Computed values

Task: estimate the LAK result for Ta5AgIn4 in P4/mmm (at 4 GPa).
Answer: electronic DOS in a window of about ±0.2 eV centered on the Fermi energy 0.498 states/eV per atom

Task: estimate the HSE06+D3(BJ) result for AsSe4Ti in P2/m.
Answer: electronic DOS in a window of about ±0.2 eV centered on the Fermi energy 0.305 states/eV per atom

Task: estimate the SCAN+rVV10 result for AgCo2Mg6 in P-3m1.
Answer: electronic DOS in a window of about ±0.2 eV centered on the Fermi energy 0.358 states/eV per atom, near-E_F spin polarization -21.29 % and largest local spin magnetic moment μ_spin 1.765 μB

Task: estimate the HSE06 result for FeGe4NiY2 in Amm2.
Answer: electronic DOS in a window of about ±0.2 eV centered on the Fermi energy 0.399 states/eV per atom, G_H 42.19 GPa, Young's modulus (Voigt–Reuss–Hill average) 112.6 GPa, ν (Hill average) 0.334, v_L (polycrystal) 4.961 km s⁻¹ and v_t (polycrystal) 2.475 km s⁻¹

Q: What does r²SCAN give for ordered Sn0.25Ge0.75 in R3m (at 0.5 GPa)?
A: The electronic DOS in a window of about ±0.2 eV centered on the Fermi energy is 0.033 states/eV per atom.

Q: What does BLYP give for CoHgRhTa in I-4m2?
A: The electronic DOS in a window of about ±0.2 eV centered on the Fermi energy is 0.455 states/eV per atom and the mean carrier speed at the Fermi energy is 4.674 10⁵ m/s.

Q: What does LDA (VWN) give for hexagonal CW (+1.5% biaxial strain in the (11-20) plane)?
A: The electronic DOS in a window of about ±0.2 eV centered on the Fermi energy is 0.149 states/eV per atom.

Task: estimate the BEEF-vdW result for Pd2PtZn6 in C2/m.
Answer: electronic DOS in a window of about ±0.2 eV centered on the Fermi energy 0.251 states/eV per atom

Task: estimate the r²SCAN result for CuP2Zr in P4/nmm.
Answer: electronic DOS in a window of about ±0.2 eV centered on the Fermi energy 0.310 states/eV per atom

Q: What does r²SCAN give for CTa in Cmcm?
A: The electronic DOS in a window of about ±0.2 eV centered on the Fermi energy is 0.254 states/eV per atom and the mean carrier speed at the Fermi energy is 7.625 10⁵ m/s.

Q: What does PBEsol give for Heusler GaRu2Ti?
A: The electronic DOS in a window of about ±0.2 eV centered on the Fermi energy is 0.875 states/eV per atom, the mean carrier speed at the Fermi energy is 3.369 10⁵ m/s, the G_H is 98.06 GPa, the Young's modulus (Voigt–Reuss–Hill average) is 258.4 GPa, the C11 is 341.6 GPa and the C12 is 182.7 GPa.

Task: estimate the PBEsol result for TiWO5 in Amm2.
Answer: electronic DOS in a window of about ±0.2 eV centered on the Fermi energy 0.109 states/eV per atom

Task: estimate the rSCAN result for AgAl4Cu2 in Cmmm.
Answer: electronic DOS in a window of about ±0.2 eV centered on the Fermi energy 0.268 states/eV per atom

Task: estimate the PBEsol result for CoGeNi in P63/mmc.
Answer: electronic DOS in a window of about ±0.2 eV centered on the Fermi energy 0.807 states/eV per atom

Task: estimate the MN15-L result for Cu2PdSi in I4/mmm.
Answer: electronic DOS in a window of about ±0.2 eV centered on the Fermi energy 0.295 states/eV per atom and mean carrier speed at the Fermi energy 8.347 10⁵ m/s

Task: estimate the BEEF-vdW result for LiP2Pd2Sm in P-3m1.
Answer: electronic DOS in a window of about ±0.2 eV centered on the Fermi energy 1.453 states/eV per atom, near-E_F spin polarization 66.37 % and largest local spin magnetic moment μ_spin 5.367 μB

Q: What does r²SCAN+rVV10 give for Ir7V in P-6m2?
A: The electronic DOS in a window of about ±0.2 eV centered on the Fermi energy is 0.820 states/eV per atom.

Q: What does HSE03 give for ordered MnGa0.5Al0.5 in P4/mmm?
A: The electronic DOS in a window of about ±0.2 eV centered on the Fermi energy is 0.377 states/eV per atom, the near-E_F spin polarization is -47.29 % and the largest local spin magnetic moment μ_spin is 3.502 μB.

Task: estimate the LDA result for Os2CoGe in F-43m.
Answer: electronic DOS in a window of about ±0.2 eV centered on the Fermi energy 1.385 states/eV per atom, mean carrier speed at the Fermi energy 2.129 10⁵ m/s, near-E_F spin polarization -43.20 % and largest local spin magnetic moment μ_spin 1.128 μB

Q: What does LDA give for AsCrRh in P-62m (spins parallel)?
A: The electronic DOS in a window of about ±0.2 eV centered on the Fermi energy is 1.265 states/eV per atom, the near-E_F spin polarization is 28.98 % and the largest local spin magnetic moment μ_spin is 2.269 μB.
As measured, AsCrRh (P-62m) has an ordered moment of 2.21 μB (for Cr, 3.5 K, neutron powder diffraction).

Task: estimate the WC result for LaAg4In in Cmmm.
Answer: electronic DOS in a window of about ±0.2 eV centered on the Fermi energy 0.487 states/eV per atom

Q: What does PBEsol give for ordered Ti2Sn0.5Si0.5C in P-6m2 (+1% uniaxial strain along [11-20])?
A: The electronic DOS in a window of about ±0.2 eV centered on the Fermi energy is 0.402 states/eV per atom, the elastic strain energy is 0.967 meV per atom and the stress along the uniaxial loading direction (positive for tension) is 2.433 GPa.

Q: What does PBEsol give for Co2MoPt in P4/mmm?
A: The electronic DOS in a window of about ±0.2 eV centered on the Fermi energy is 1.252 states/eV per atom, the mean carrier speed at the Fermi energy is 2.110 10⁵ m/s, the near-E_F spin polarization is 0.22 %, the G_H is 141.9 GPa, the Young's modulus (Voigt–Reuss–Hill average) is 366.5 GPa and the C11 is 459.7 GPa.

Task: estimate the SCAN result for In3S4 in Cmmm (on the lattice of Sc3S4).
Answer: electronic DOS in a window of about ±0.2 eV centered on the Fermi energy 0.124 states/eV per atom

Task: estimate the optB88-vdW result for MoPt3 in R-3m.
Answer: electronic DOS in a window of about ±0.2 eV centered on the Fermi energy 0.899 states/eV per atom and mean carrier speed at the Fermi energy 4.842 10⁵ m/s

Task: estimate the r²SCAN result for CaFeNiSi2 in I-4m2 (-2% biaxial strain in the (001) plane).
Answer: electronic DOS in a window of about ±0.2 eV centered on the Fermi energy 0.369 states/eV per atom, elastic strain energy 10.43 meV per atom and average in-plane stress (σ_xx + σ_yy)/2 (tensile > 0) -5.632 GPa

Q: What does OFR2 give for Al5Co in P4/mmm (on the lattice of AgAl5)?
A: The electronic DOS in a window of about ±0.2 eV centered on the Fermi energy is 0.460 states/eV per atom.

Q: What does HSE06 give for CoTa in Pm-3m (remark: not the ground state)?
A: The electronic DOS in a window of about ±0.2 eV centered on the Fermi energy is 0.203 states/eV per atom, the near-E_F spin polarization is 25.38 % and the largest local spin magnetic moment μ_spin is 1.885 μB.

Task: estimate the optB88-vdW result for HgInSb in C2/m.
Answer: electronic DOS in a window of about ±0.2 eV centered on the Fermi energy 0.359 states/eV per atom

Q: What does HSE12s+SOC give for HfZr3Sb2P2 in P3m1 (-1% biaxial strain in the (10-10) plane)?
A: The electronic DOS in a window of about ±0.2 eV centered on the Fermi energy is 0.191 states/eV per atom.

Task: estimate the r²SCAN result for Fe3CoNi4 in P4/mmm.
Answer: electronic DOS in a window of about ±0.2 eV centered on the Fermi energy 0.608 states/eV per atom, near-E_F spin polarization -53.92 % and largest local spin magnetic moment μ_spin 2.836 μB

Q: What does PBEsol give for Pd6Ni in C2/m?
A: The electronic DOS in a window of about ±0.2 eV centered on the Fermi energy is 1.750 states/eV per atom, the near-E_F spin polarization is -45.39 % and the largest local spin magnetic moment μ_spin is 0.957 μB.